First-principles data

Sr5Nb4O15 (P-3c1) / revPBE+D3 / electronic contribution to the dielectric constant 4.83
Ag6Mo10O33 (P-1) / PBE+D3 / computed minimum direct energy gap 1.74 eV
dipotassium magnesium dicarbonate (R-3m, No. 166) / PBE0 / bulk modulus 55 GPa [expt.: bulk modulus 57 GPa (single crystal, synchrotron single-crystal XRD in a diamond-anvil cell)]
cubic diindium trioxide / r²SCAN / computed minimum direct energy gap 1.63 eV [expt.: optical gap 3.7 eV]